DFT results

EAM (force field) predicts that TiPd$_{4}$Al$_{3}$ (R$\bar{3}$m) has an elastic tensor component C$_{11}$ of 148.4 GPa, an elastic tensor component C$_{12}$ of 86.41 GPa, an elastic tensor component C$_{13}$ of 63.93 GPa, an elastic tensor component C$_{33}$ of 171.8 GPa and an elastic tensor component C$_{44}$ of 8.84 GPa.
r²SCAN+SOC gives the (110) surface of Ti3Se (I-4) (14.2 Å film) a density of electronic states g(E) within roughly 0.2 eV on either side of the Fermi level of 0.926 states/eV per atom.
rMS-RPBEl predicts that the (100) surface of tetragonal cerium cobalt germanide CeCo₂Ge₂ (I4/mmm, #139) (4.0 Å thin film) has a CBM depth below vacuum of 3.8 eV.
r2SCAN gives a V$_{\mathrm{Pd}}^{0}$ center in PdAu (C2/m) (36-atom cell, Pd-rich growth conditions) a formation enthalpy of 1.0 eV.
PBEsol gives RhAgTe4 (P2/m) a compression modulus of 45 GPa.
r²SCAN+SOC predicts that Pt$_{2}$CuAl (Pmmm) has a density of electronic states g(E) within roughly 0.4 eV on either side of the Fermi level of 0.245 states/eV per atom.
PBEsol gives a F$_{\mathrm{O}}$ center (next to 2 Al and 1 Ti) in Al$_{4}$TiGeO$_{10}$ (Amm2) (1 of 30 replaced) a net spin magnetisation per cell of 1 μ_B and a max. atomic spin moment m$_{s}$ of 0.461 μ_B.
MS1 gives the (001) RbNaZnS$_{2}$ surface (C2/c) (film 10.6 angstroms in thickness) an ionization energy of 4.5 eV.
HSE06 predicts that the (100) LaPdMnGe$_{2}$ surface (I$\bar{4}$m2) (film 4.2 angstroms in thickness) has a net spin moment of 0.8 μ_B/atom.
OFR2 gives a V$_{\mathrm{Se}}^{0}$ center (site 2 of 3) in TaWSSe$_{3}$ (P$\bar{6}$m2) (36 atoms per supercell, pure elements as reference) (remark: doubtful: it includes the strain energy of another functional's geometry) a formation enthalpy of 2.4 eV.
LDA+U predicts that CuZn$_{2}$P$_{2}$O$_{8}$ (P$\bar{1}$) has a max. atomic spin moment m$_{s}$ of 0.677 μ_B.
PBEsol predicts that an Al$_{\mathrm{i}}^{0}$ center in ZnAl$_{2}$Se$_{4}$ (P$\bar{4}$2m) (56-atom supercell) has a computed widest band gap in the vicinity of the Fermi level of 1.064 eV and a computed energy gap between occupied and unoccupied states of 0.000 eV. Measurements on undoped ZnAl2Se4 (I-4) find a band gap of 3.52 eV (13 K, optical energy gap).
r2SCAN predicts that Zn substituting for In in Rh3In (I4/mmm) (1 in 8) has a substitution energy E$_{sub}$ of 0.2 eV.
PBEsol gives Hf$_{2}$NbB$_{6}$ (P6/mmm) a compression modulus of 278 GPa.
HSE06+D3(BJ) predicts that NbTe$_{3}$ (P2$_{1}$/m) has a computed VBM–CBM gap of 0.0 eV.
r²SCAN+SOC gives Y$_{2}$PtAg (P4/mmm) an average v$_{F}$ of 6.139 10⁵ m/s.
r²SCAN+SOC predicts that a Hg$_{\mathrm{Zn}}$ center (site 1 of 4) in IrCuZn$_{6}$ (Pmm2) (1 of 24 replaced) has a density of electronic states g(E) within roughly 0.4 eV on either side of the Fermi level of 0.287 states/eV per atom.
r2SCAN gives a neutral Ti-on-Hf antisite (site 2 of 4) in a sheet of Hf4TiSSe9 (30-atom cell) a separation of the outermost nuclei along the surface normal of 3.203 Å, an average outward movement of the atoms coordinating the defect site of -0.080 Å and a largest host-atom relaxation distance of 0.099 Å.
PBEsol predicts that a neutral Ge vacancy in MgSc2Ge2 (P4/mbm) (30-atom cell, from the pure elements) has a formation enthalpy of 2.3 eV.
r2SCAN predicts that WGe2 (I4/mmm) has a density of electronic states g(E) within roughly 0.2 eV on either side of the Fermi level of 0.209 states/eV per atom and an average v$_{F}$ of 4.682 10⁵ m/s.
PBEsol predicts that the (010) surface of V4Ni2P3 (Amm2) (15.7 Å film) has a γ$_{surf}$ of 2.4 J/m^2.
r2SCAN gives the (111) surface of Cs2UBr6 (Fm-3m) (12.7 Å film) a net spin moment of 0.2 μ_B/atom.
r2SCAN gives BeAg₂SiTeSe₃ (P1) (remark: doubtful) a directionally averaged hole effective mass (harmonic mean) of 0.360 m_e.
LDA predicts that the (001) Pt$_{4}$Ag surface (C2/m) (film 6.0 angstroms in thickness) (remark: doubtful: it includes the strain energy of another functional's geometry) has a γ$_{surf}$ of 2.4 J/m^2.
PBEsol+U gives CrAuF$_{6}$ (R$\bar{3}$) a max. atomic spin moment m$_{s}$ of 2.569 μ_B.
r²SCAN+D3(BJ) predicts that Ag4BiSb3O4S4 (I4mm) has a directionally averaged hole effective mass (harmonic mean) of 0.407 m_e.
r2SCAN predicts that the (10$\bar{1}$1) BaMg$_{2}$Ag$_{2}$Ga$_{2}$ surface (R$\bar{3}$m) (film 11.6 angstroms in thickness) has a γ$_{surf}$ of 1.0 J/m^2.
r²SCAN+rVV10 predicts that Na$_{2}$SVO$_{4}$F$_{3}$ (P$\bar{1}$) has a max. atomic spin moment m$_{s}$ of 1.627 μ_B.
PBEsol predicts that a V$_{\mathrm{O}}^{0}$ center (site 3 of 5) in Fe$_{9}$O$_{10}$ (P$\bar{1}$) (38-atom cell, Fe-rich growth conditions) (remark: not the ground state) has a formation enthalpy of 0.7 eV.
HSE06 predicts that the (110) surface of RbKCl2 (Fm-3m) (8.1 Å film) has an ionization energy of 6.4 eV.
r2SCAN gives the (110) surface of Sc4ZrRh5 (P4/mmm) (4.5 Å film) (remark: doubtful) a density of electronic states g(E) within roughly 0.2 eV on either side of the Fermi level of 0.603 states/eV per atom.
r2SCAN gives the (101) Sc$_{2}$Rh$_{4}$Pt$_{2}$B surface (I4/mmm) (film 4.6 angstroms in thickness) an E$_{vac}$ − E$_{F}$ of 4.8 eV.